Simulation summary

Mn₂CoGe (#123) by PBEsol+SOC -> net magnetic moment μ 1.3 Bohr magnetons per atom; vs experimental value: Mn2CoGe (F-43m): saturation moment per atom 0.7475 μB (polycrystal, 5 K, SQUID)
L12 PtNi3 (Pm-3m), +3.6% shear strain between [110] and [001] by TPSS -> calculated Eg 0.0 eV
K3BrI2 (Imm2) by r2SCAN meta-GGA -> electron band mass 0.47 m_0
Hf2ZrO (Cc), -0.5% biaxial strain in the (001) plane by DFT (PBEsol) -> density of states N(E) averaged over approximately EF ± 0.2 eV 0.351 states/eV per atom, strain energy 0.749 meV per atom, average in-plane stress (σxx + σyy)/2 (tensile > 0) -1.397 GPa